Calculated properties

1. CaCo2Si2 (space group I4/mmm): HSE06 cell volume per atom 14.6 Å^3/atom
2. NaZn2AlSe4 (space group Fmm2): PET-OMAD-S (machine-learned potential) cell volume per atom 24.3 Å^3/atom
3. AgZn2GaTe4 (space group I-42m): SevenNet-0 (machine-learned potential) cell volume per atom 30.6 Å^3/atom
4. NaHoO2 (space group R-3m): r2SCAN cell volume per atom 13.7 Å^3/atom
5. ZnSe (space group R3m): Stillinger-Weber (force field) cell volume per atom 22.8 Å^3/atom [experiment: ZnSe (F-43m): volume 22.76 Å³/atom (diffraction)]
6. Cu9Zn2Ge (space group P4/mmm): MS0 cell volume per atom 11.8 Å^3/atom
7. Ni3Pb (space group Pm-3m): r2SCAN cell volume per atom 13.4 Å^3/atom
8. SnSiO4 (space group P63): HSE06 cell volume per atom 19.5 Å^3/atom